When Al3LuSc2O9 in #156 is calculated with DD-PBE0, the calculated direct band gap is 4.612 eV.
We ran HSE06+D3 on C4H12As10S8 in #2 (at 2 GPa) and found that its calculated direct band gap is 2.364 eV.
When BaSrSc4O8 in P-31m (on the lattice of BaSrAl4O8) is calculated with WC, the calculated direct band gap is 4.578 eV.
We ran TPSSh on lithium niobate-type ZnGeO3 (at 4.5 GPa) and found that its calculated direct band gap is 3.179 eV.
We ran hybrid DFT (HSE06) on ordered GeTe0.5S1.5 in #5 and found that its calculated direct band gap is 2.774 eV and its median energy of optical transitions is 6.156 eV.
When YLiO2 in #194 is calculated with GW (G0W0@PBE), the calculated direct band gap is 4.987 eV.
We ran DFT-PBEsol on Ca4SnTe5 in I4/mmm (at 1.5 GPa) and found that its calculated direct band gap is 0.603 eV.
We ran HSE06+D3(BJ) on ordered Zr0.75Ti0.25S0.5Se1.5 in #12 and found that its calculated direct band gap is 0.789 eV.
When Sr3GeO in #62 is calculated with AM05, the calculated direct band gap is 0.366 eV.
We ran hybrid DFT (HSE06) on SrCdH4F8 in F222 and found that its calculated direct band gap is 7.993 eV.
When ordered Cs1.5Rb0.25K0.25HgP in #8 is calculated with DD-r2SCANH, the calculated direct band gap is 1.794 eV.
When GaAl2B2P5 in #160 is calculated with GW (G0W0@r2SCAN), the calculated direct band gap is 1.810 eV and the median energy of optical transitions is 6.045 eV.
We ran DFT-PBEsol on CsNa2SbSe4 in #121 (under uniaxial strain of -0.8% in the [100] direction) and found that its calculated direct band gap is 1.520 eV.
We ran hybrid DFT (HSE06) on Sr3TiGeO7 in #107 and found that its calculated direct band gap is 3.892 eV and its hole eff. mass (directional harmonic avg.) is 1.461 m_e.
When C24H12B2N4S4 in #2 (at 1 GPa) is calculated with r2SCAN+D3(BJ), the calculated direct band gap is 0.701 eV.
We ran GW (G0W0@r2SCAN) on Na2H4InO4Cl in P4/nmm and found that its calculated direct band gap is 6.320 eV.
When ordered Cd0.75Hg0.25S0.25Se0.75 in #6 is calculated with M06-HF, the calculated direct band gap is 6.019 eV and the median energy of optical transitions is 11.13 eV.
We ran CAM-B3LYP on stannite-type Cu2CdGeTe4 (sheared by +3% between the [110] and [001] axes) and found that its calculated direct band gap is 2.864 eV.
We ran GLLB-SC on ordered BeS0.5Se0.5 in #122 and found that its calculated direct band gap is 4.459 eV.
We ran DD-r2SCANH on C8H10ClNO in #2 and found that its calculated direct band gap is 5.497 eV.
Experimentally, unstrained Ba2YNbO6 (Fm-3m) has a band gap of 3.8 eV (powder, diffuse reflectance). We ran HSE06@PBE on Ba2YNbO6 in Fm-3m (-0.5% uniaxial strain along [111]) and found that its calculated direct band gap is 4.885 eV.
As measured, CdS (P63mc) has a band gap of 2.4 eV (295 K). When CdS in #160 is calculated with hybrid DFT (HSE06), the calculated direct band gap is 2.173 eV.
We ran hybrid DFT (HSE06) on NaYO2 in #194 (at 10 GPa) and found that its calculated direct band gap is 6.087 eV.
We ran evGW@r2SCAN on Sr2ZrSnO6 in #25 and found that its calculated direct band gap is 6.518 eV.